First-principles data

SrGa4 [I4/mmm] | r²SCAN | volume 20.9 Å³/atom; vs experimental value: volume 21.19 Å³/atom (diffraction)
TiCu2S4 [P-3m1] | r²SCAN | volume 17.6 Å³/atom
HfK2O3 [P6_3/mcm] | r²SCAN+rVV10 | volume 15.8 Å³/atom
TiNa2O3 [C2/c] | r²SCAN+rVV10 | volume 10.8 Å³/atom
OsV14Sb [Pm-3m] | PBEsol | volume 13.4 Å³/atom
Al3BC3 [P6_3cm] | r²SCAN | volume 11.4 Å³/atom
ordered CdSn0.5Si0.5As2 [I-4] | r²SCAN+rVV10 | volume 25.8 Å³/atom
ordered Ag2I0.5Cl2.5 [C2/m] | r²SCAN+D4 | volume 23.3 Å³/atom
Ag2ReSc2 [I4/mmm] | r²SCAN | volume 18.1 Å³/atom
CaCH [C2/m] | r²SCAN+rVV10 | volume 14.5 Å³/atom
TaNbO4Br2 [Cm] | HSE06+D3 | volume 17.7 Å³/atom
InCu2La [Fm-3m] | r²SCAN | volume 20.1 Å³/atom; vs experimental value: volume 20.04 Å³/atom (diffraction)
LiInTeI2 [Pmmn] | r²SCAN+rVV10 | volume 32.5 Å³/atom
Be2MgP2 [P-3m1] | r²SCAN | volume 14.3 Å³/atom
D022-Ga3Ti [I4/mmm] | r²SCAN | volume 15.5 Å³/atom; vs experimental value: volume 15.67 Å³/atom (diffraction)
Ga2Re2LaC [P4/mmm] | r²SCAN | volume 16.5 Å³/atom